{"formula": "mono-Cl-terminated Si(100)-(2×1) (one Cl bonded to each dimer atom)", "case": "etch step (*Si)2GeCl2 → the surface without it + GeCl2(g) (GeCl2 leaving; once the site has reacted with 1 Cl2; Ge in place of the reacting Si atom), surface unit cell of 1.18 nm²", "xc": "r2SCAN+rVV10", "remark": "includes the strain of a crowded layer", "Ge-Si distance at the transition state (a bond that the reaction breaks, shorter of two) [Å]": 2.55, "Ge-Si distance at the transition state (a bond that the reaction breaks, longer of two) [Å]": 3.49, "lower bound on the transition state's imaginary frequency [cm-1]": 50}
{"formula": "hexagonal intermetallic Au2InGa2", "sg": "P63/mmc", "xc": "RPBE", "lattice constant a [Å]": 4.374, "lattice constant c [Å]": 13.2251, "observed": "a = 4.21, c = 12.986 Å (single crystal, 293 K, single-crystal X-ray diffraction)"}